Computed values

Ni2GeO4 in Fd-3m, Co substituting for Ge, 1 in 8; r²SCAN (remark: doubtful: the run may have ended in a false, metastable or unconverged electronic or spin state); calculated largest gap near EF: 1.567 eV; calculated HOMO-LUMO energy gap ΔEHL: 0.000 eV
wurtzite MgSe; HSE06+SOC; calculated largest gap near EF: 3.542 eV; calculated HOMO-LUMO energy gap ΔEHL: 3.542 eV; vs lab value: MgSe (zinc blende, F-43m): band gap = 4.05 eV (300 K)
VNbTa2O10 in No. 38, neutral vanadium interstitial, supercell size: 28 atoms; DD-r2SCANH; calculated largest gap near EF: 3.701 eV; calculated HOMO-LUMO energy gap ΔEHL: 3.701 eV; total spin moment ms of the cell: 5 Bohr magnetons; largest on-site spin moment: 1.586 Bohr magnetons
ilmenite-type SnCaO3, Mn(Sn), site fraction 1/6; HISS; calculated largest gap near EF: 4.687 eV; calculated HOMO-LUMO energy gap ΔEHL: 4.687 eV; total spin moment ms of the cell: 3 Bohr magnetons; largest on-site spin moment: 2.862 Bohr magnetons; vs lab value: undoped SnCaO3 (R-3): band gap = 4.4 eV (powder, optical absorption)
Al4CO4 in Cmc21, Cl substituting for C, 1 in 4; r2SCANh (remark: doubtful); calculated largest gap near EF: 1.607 eV
cotunnite-type CaF2, F(i)^0, supercell size: 48 atoms; HSE06; calculated largest gap near EF: 5.825 eV; calculated HOMO-LUMO energy gap ΔEHL: 4.069 eV; total spin moment ms of the cell: 1 Bohr magnetons; largest on-site spin moment: 0.500 Bohr magnetons; vs lab value: undoped CaF2 (Fm-3m): band gap = 12.5 eV
stannite ZnCu2GeS4 in No. 121, Nb(Ge), site fraction 1/5; LDA (remark: doubtful); calculated largest gap near EF: 0.675 eV; vs lab value: undoped ZnCu2GeS4 (stannite, I-42m): band gap = 2.25 eV (300 K, direct)
Cd5HgSe4Te2 in Cm, neutral Se vacancy (site 1 of 4), 36-atom cell; SCAN+rVV10; calculated largest gap near EF: 0.862 eV; calculated HOMO-LUMO energy gap ΔEHL: 0.862 eV
cubic TiS2 in No. 227, Ni(Ti), site fraction 1/16; HSE06; calculated largest gap near EF: 0.271 eV; calculated HOMO-LUMO energy gap ΔEHL: 0.271 eV; vs lab value: undoped TiS2 (1T, P-3m1): band gap = 0.17 eV
chalcopyrite AlCuTe2, Au(Al), site fraction 1/10; r2SCAN+rVV10; calculated largest gap near EF: 1.539 eV; calculated HOMO-LUMO energy gap ΔEHL: 0.000 eV; vs lab value: undoped AlCuTe2 (I-42d): band gap = 2.06 eV (approximate)
KCl3 in P-1, S substituting for Cl (4-fold site), 1 in 24; HSE06; calculated largest gap near EF: 2.078 eV; calculated HOMO-LUMO energy gap ΔEHL: 2.078 eV; total spin moment ms of the cell: 1 Bohr magnetons; largest on-site spin moment: 0.467 Bohr magnetons
BaB2PbO6 in R-3, H substituting for O, 1 in 24; HSE06; calculated largest gap near EF: 1.739 eV; calculated HOMO-LUMO energy gap ΔEHL: 1.171 eV; total spin moment ms of the cell: 1 Bohr magnetons; largest on-site spin moment: 0.191 Bohr magnetons